First-principles data

zinc-blende AlN was studied in HSE06+D3 (remark: without LO-TO splitting), where its highest zone-center phonon frequency equals 687 cm-1. As measured, AlN (F-43m) has a highest zone-centre phonon of 646 cm⁻¹ (film, infrared spectroscopic ellipsometry).

Within r2SCAN+rVV10, PdCs₂Se₈ [I4₁/acd] is found to have a cohesive energy of 3.09 eV per atom.